First-principles data

| compound | symmetry | case | measured | theory | remark | result |
|---|---|---|---|---|---|---|
| tetragonal Pt2HfSr | P4/mmm, No. 123 | - | - | OFR2 | - | average DOS within approximately ±0.2 eV of the Fermi level 0.540 states/eV per atom; average vF 5.078 10⁵ m/s |
| BiGaO2S | P4mm | - | - | r2SCAN+D3(BJ) | - | volume 15.9 Å³ per atom |
| cubic InNiRhCd | F-43m, No. 216 | - | - | GGA-PBEsol | without LO-TO splitting | highest-frequency Γ mode without LO–TO splitting 194 cm⁻¹ |
| hexagonal Ag3CuTi2 | P-6m2, No. 187 | +0.75% biaxial strain in the (11-20) plane | - | GGA-PBEsol | - | frequency of the lowest Γ-point optical mode (negative values denote imaginary frequencies) 34.46 cm⁻¹ |
| tetragonal CuCaSrBa2 | P4/mmm, No. 123 | - | - | PET-OMat-S (machine-learned potential) | - | incompressibility 13 GPa |
| monoclinic Ga4PSb3 | Cm, No. 8 | -2.4% biaxial strain in the (001) plane, other dimensions held | - | MGGAC | - | theoretical direct band gap 0.489 eV |
| monoclinic BiSb3SSeTe4 | Cm, No. 8 | - | - | SevenNet-0+D3(BJ) (machine-learned potential) | - | volume 29.8 Å³ per atom |
| orthorhombic Y4GaN5 | Imm2, No. 44 | - | - | r²SCAN | - | frequency of the lowest Γ-point optical mode (negative values denote imaginary frequencies) 80.62 cm⁻¹; orientationally averaged electronic relative permittivity εr,∞ 6.160; n∞ (orientational average) 2.482 |
| SrCaAuSb | I-4m2 | - | - | N12-SX | - | theoretical band-gap energy 0.60 eV |
| CuAu-ordered copper gallium sulfide | P-4m2, No. 115 | - | - | r²SCAN | - | frequency of the lowest Γ-point optical mode (negative values denote imaginary frequencies) 87.50 cm⁻¹ |
| half-Heusler TaCoSn | F-43m | - | - | LDA | - | theoretical direct band gap 1.507 eV |
| LaInAl2N4 | I-4 | - | - | r²SCAN | - | density ρ 5.480 g/cm^3; average distance from each atom to its closest neighbor 2.000 Å; lattice parameter a 5.051 Å; c 8.639 Å; average distance from the La site to its 4 nearest neighbors 2.390 Å |
| monoclinic YInSc2N4 | Cm, No. 8 | - | - | PET-OMat-S (machine-learned potential) | - | volume 12.7 Å³ per atom |
| Rb4SSe | P4/mmm | - | - | LAK | - | formation energy from the elements -1.25 eV per atom |
| cubic calcium indate | Fd-3m, No. 227 | - | - | GGA-PBEsol | - | static εr 9.9 |
| rhombohedral HgNa3F6 | R3, No. 146 | at 12 GPa | - | HSE06 | doubtful: the average over energy may be far from the value at the Fermi level itself, and can even change the other way | average DOS within approximately ±0.2 eV of the Fermi level 0.814 states/eV per atom |
| tetragonal GaRu2P | P4/mmm, No. 123 | - | - | rev-vdW-DF2 | - | volume 13.0 Å³ per atom |
| rhombohedral TlK2AsBr6 | R3, No. 146 | on the lattice of K2TlAsCl6 | - | HSE06 | - | theoretical direct band gap 1.652 eV |
| trigonal SnSrF6 | P312, No. 149 | +5.4% shear strain between [11-20] and [1-100] | - | HSE06+BSE | - | exciton binding energy (lowest direct state) 2.882 eV; photon energy of the first optically allowed exciton resonance 5.546 eV; index of refraction n at a wavelength of 589 nm accounting for electron-hole attraction 1.483 |
| orthorhombic SrBa3 | Cmmm, No. 65 | - | - | r²SCAN | - | average DOS within approximately ±0.2 eV of the Fermi level 1.233 states/eV per atom; direction-averaged Drude plasma frequency 2.417 eV; ⟨ρλ⟩ (orientational average) 31.16 10⁻¹⁶ Ω m² |
| rhombohedral GaHf2O | R3m, No. 160 | - | - | HISS | - | volume 15.3 Å³ per atom |
| rhombohedral Hf2AlCuO6 | R3, No. 146 | at 8 GPa | - | r²SCAN | - | lattice parameter a 5.229 Å; density ρ 8.566 g/cm^3; average distance from each atom to its closest neighbor 1.941 Å; average distance from the Hf site to its 6 nearest neighbors 2.084 Å |
| cubic ZnScCd2 | F-43m, No. 216 | - | - | GGA-PBEsol | - | frequency of the lowest Γ-point optical mode (negative values denote imaginary frequencies) 118.9 cm⁻¹; electron-phonon mass enhancement parameter λ 0.301; electron MFP at room temperature 9.964 nm |
| tetragonal Ni2LaP2 | I4/mmm, No. 139 | at 6 GPa | Ni2LaP2 (I4/mmm) at ambient pressure: volume = 15.47 Å³/atom (diffraction) | GGA-PBEsol | - | volume 14.3 Å³ per atom |
| kotulskite (PdTe) | P63/mmc | +1% biaxial strain in the (0001) plane, other dimensions held | unstrained PdTe (NiAs type, P63/mmc): band gap = 0 eV (a metal, no gap) | HSE06 | - | theoretical band-gap energy 0.00 eV |
| orthorhombic copper zinc silicon sulfide | Pmn2_1, No. 31 | -0.75% biaxial strain in the (001) plane | unstrained Cu2ZnSiS4 (wurtz-stannite, Pmn21): smallest direct gap = 3.32 eV (300 K) | HSE06 | - | theoretical direct band gap 2.736 eV |
| Sc2RuPt | P4/mmm | - | - | r²SCAN | - | average DOS within approximately ±0.2 eV of the Fermi level 0.234 states/eV per atom |
| monoclinic ScLuGe2O7 | C2, No. 5 | on the lattice of LaScGe2O7 | - | SevenNet-0+D3(BJ) (machine-learned potential) | - | frequency of the lowest Γ-point optical mode (negative values denote imaginary frequencies) 68.58 cm⁻¹ |
| orthorhombic Ge2Sn2S3Te | Amm2, No. 38 | - | - | r2SCAN+rVV10 | - | formation energy from the elements -0.25 eV per atom |
| trigonal Pt9NiMn2 | P-3m1, No. 164 | +2.4% biaxial strain in the (0001) plane | - | HSE06 | doubtful | E(ε) − E(0) 18.04 meV/atom; average in-plane stress (σxx + σyy)/2 (tensile > 0) 7.686 GPa |
| hexagonal AlCsSi | P-6m2, No. 187 | - | - | r²SCAN | - | volume 32.7 Å³ per atom |
| cubic Rh2Sb | Fm-3m, No. 225 | - | - | LDA | - | average DOS within approximately ±0.2 eV of the Fermi level 0.398 states/eV per atom; average vF 7.317 10⁵ m/s |